First-principles data

Within MACE-MPA-0 (machine-learned potential), InAlNAs in R3m is found to have a volume of 19.2 A^3/atom. In experiments on YOF (R-3m), the band gap is 7.2 eV (powder). tetragonal YOF was studied in GW (G0W0@PBE), where its calculated band-gap energy equals 6.80 eV. When unstrained NaHF2 (R-3m) is measured, the volume is 11.98 Å³/atom (diffraction). NaHF2 in No. 166 (-1.2% uniaxial strain along [0001]) was studied in r2SCAN, where its volume equals 11.4 A^3/atom. Ba2TiSnO6 in No. 123 (+1.5% uniaxial strain along [110]) was studied in HSE06, where its calculated minimum direct band gap equals 3.339 eV. Y3Hf3CoHg2 in No. 38 (-0.8% uniaxial strain along [010]) was studied in PBEsol, where its near-Fermi-level density of states (DOS, window half-width ≈ 0.2 eV) equals 1.274 states/eV per atom, its strain-induced change in total energy equals 0.338 meV atom⁻¹ and its σ (uniaxial, tension positive) equals -0.503 GPa. WReS3Te in No. 156 was studied in r²SCAN+rVV10, where its near-Fermi-level density of states (DOS, window half-width ≈ 0.2 eV) equals 0.295 states/eV per atom, its spin polarization near EF equals 54.92 % and its maximum site-projected spin moment equals 0.697 μ_B. Within optB88-vdW, VTa2NbO8 in Imm2 (remark: doubtful: it includes the strain energy of another functional's geometry) is found to have a formation enthalpy of -2.91 eV/atom. spinel Sn3N4 in No. 227 (at 6 GPa) was studied in GLLB-SC, where its effective mass of electrons equals 0.14 m₀. CuAuSn8 in C222 was studied in SevenNet-0 (machine-learned potential), where its G_Hill equals 7.50 GPa, its Young's modulus (Voigt–Reuss–Hill average) equals 21.38 GPa, its Poisson's ratio (Voigt–Reuss–Hill average) equals 0.426, its polycrystalline longitudinal sound velocity equals 2.711 km/s, its transverse sound velocity vt of the polycrystalline aggregate equals 0.975 km/s and its elastic Debye temperature θD equals 112.0 K. Within PBEsol, Fe2CoNi in P4/mmm is found to have a volume of 11.0 A^3/atom. Within r2SCAN, In5BN6 in No. 146 is found to have a calculated band-gap energy of 0.45 eV. CoCuAl2 in No. 123 was studied in PET-OMat-S (machine-learned potential) (remark: without LO-TO splitting), where its top zone-centre optical mode equals 356 cm^-1. Within PBE, a 2D form of PtTe2 is found to have an average two-dimensional elastic modulus E2D of 58.04 N/m. Within MACE-MPA-0 (machine-learned potential), ordered Hf0.75Zr0.25O2 in No. 1 (+1% biaxial strain in the (001) plane) is found to have a strain-induced change in total energy of 3.163 meV atom⁻¹ and a mean in-plane stress σ∥ (positive = tensile) of 4.430 GPa. Sr2PtSO6 in No. 87 was studied in HSE06@PBE, where its calculated minimum direct band gap equals 3.164 eV. Within HSE06, GeSb2Se2Te2 in No. 44 (at 2 GPa) is found to have a calculated band-gap energy of 0.00 eV.